Simulation summary

Q: What does SevenNet-0 (machine-learned potential) give for the Ge2IrPt (100) surface in Pmn2_1 (5.5 Å film)?
A: The γ_surf is 1.03 J/m².

Q: What does DFT-PBE give for the point defect Sn_Al (site 2 of 2) in Al2As6Ga5P in Cm (1 in 6)?
A: The a is 7.040 Å, the length of lattice vector b is 4.065 Å, the c-axis lattice parameter is 23.30 Å, the ⟨dNN⟩ (dopant site, 4-fold coordination) is 2.673 Å and the atomic volume change ΔΩ/Ω0 is 2.019 %.

Q: What does r²SCAN+D4 give for CuMgO2 in P2_1/m (remark: doubtful: it includes the strain energy of another functional's geometry)?
A: The formation energy per atom is -1.84 eV atom⁻¹.

Task: estimate the DFT-PBEsol result for a vanadium-for-W substitution in Li2O6WZr in R3 (1 in 4).
Answer: substitution energy E_sub 2.30 eV

Q: What does DFT (r2SCAN) give for CaCu4O6Zn in Pmm2 (remark: doubtful: it includes the strain energy of another functional's geometry)?
A: The formation energy per atom is -1.26 eV atom⁻¹.

Q: What does BLYP give for substitutional Rb on the K site in α-potassium acid fluoride (on 1 of 8 sublattice sites) (remark: doubtful: it includes the strain energy of another functional's geometry)?
A: The substitution energy E_sub is 0.12 eV.

Task: estimate the DFT-PBEsol result for the point defect Cl_N (next to 4 Hf, 1 Nb and 1 Zr) in Hf2N4NbZr in Cmmm (1 in 16).
Answer: average DOS within approximately ±0.4 eV of the Fermi level 0.344 states/eV per atom

Q: What does DFT-PBEsol give for the point defect V_Al× (next to 9 Al and 3 Cd) in Al4Cd in R-3m (35-atom cell, Cd-rich)?
A: The formation energy is 0.64 eV.

Task: estimate the PBE+D3(BJ) result for the point defect As_Se (next to 3 Nb) in NbS2ScSe2 in P3m1 (1 in 8).
Answer: average DOS within approximately ±0.4 eV of the Fermi level 0.578 states/eV per atom

Task: estimate the optB88-vdW result for Cd3MgO4 in Amm2.
Answer: calculated minimum direct band gap 0.328 eV

Task: estimate the DFT-PBEsol result for the (110) surface of CuInTe2 in I-42d (8.7 Å film).
Answer: conduction band minimum below the vacuum level 3.97 eV

Task: estimate the DFT-PBEsol result for Ir in Cmcm.
Answer: average DOS within approximately ±0.4 eV of the Fermi level 1.182 states/eV per atom, intraband plasma frequency ωp (isotropic average) 9.344 eV and bulk resistivity × MFP, directional mean 3.856 10⁻¹⁶ Ω m²
Experimentally, Ir (Fm-3m) has a product of resistivity and mean free path of 3.8 10⁻¹⁶ Ω m² (film, 295 K, by Fuchs' model, Fuchs-Sondheimer fit of resistivity against thickness).

Task: estimate the DFT-PBE result for CuLi2O2 in Immm (remark: doubtful).
Answer: calculated largest gap near EF 0.763 eV

Task: estimate the PET-OMat-S (machine-learned potential) result for TaV2W3 in Cmmm.
Answer: lowest optical phonon frequency at Γ (imaginary shown as negative) 57.26 cm-1

Task: estimate the r²SCAN+rVV10 result for Ge substituting for Bi in Na3BiO4 in P2/c (1 in 4) (remark: doubtful: it includes the strain energy of another functional's geometry).
Answer: substitution energy E_sub -0.87 eV

Q: What does PBE+D3(BJ) give for Se5S in C2?
A: The a is 12.16 Å, the length of lattice vector b is 4.148 Å and the c-axis lattice parameter is 6.991 Å.

Q: What does DFT (r2SCAN) give for Al4Nb3O16Ta in Immm?
A: The orientationally averaged effective hole mass (harmonic average) is 1.633 mₑ and the ΔE_mix vs. Cmmm AlNbO4 and Cmmm AlTaO4 is 0.031 meV atom⁻¹.

Task: estimate the DFT-PBEsol result for the point defect V_O× (site 1 of 6) in Ba2O9SrTi3 in Amm2 (30-atom cell, from the pure elements).
Answer: formation energy 5.28 eV

Q: What does MACE-MPA-0+D3(BJ) (machine-learned potential) give for the GaInO4Zn (11-20) surface in R3m (4.9 Å film) (remark: doubtful: the cells may differ in a second way, such as a distortion that only some of them made, so their differences needn't come from the stated change)?
A: The γ_surf is 1.37 J/m².

Task: estimate the DFT-PBE result for the point defect Cr_Ta in C2SiTa in P6_3mc (1 in 8).
Answer: average DOS within approximately ±0.4 eV of the Fermi level 0.354 states/eV per atom, spin polarization near the Fermi level 4.78 %, total spin moment ms of the cell 2.117 Bohr magnetons and largest atomic spin magnetic moment 1.885 Bohr magnetons

Q: What does revPBE+D3(BJ) give for Ga3Ge4Te4Tl in Cm (remark: doubtful: it includes the strain energy of another functional's geometry)?
A: The formation energy per atom is -0.12 eV atom⁻¹.

Q: What does DFT-PBEsol give for the CaP2Pd2 (100) surface in I4/mmm (4.1 Å film)?
A: The WF is 4.04 eV.

Task: estimate the DFT-PBEsol result for Ge4HfSi4V3 in C222.
Answer: average DOS within approximately ±0.4 eV of the Fermi level 0.474 states/eV per atom and ΔE_mix vs. F222 VSiGe and F222 HfSiGe 34.88 meV atom⁻¹

Q: What does DFT-PBEsol give for the CdHgSe2 (11-20) surface in P3m1 (6.5 Å film)?
A: The conduction band minimum below the vacuum level is 4.31 eV.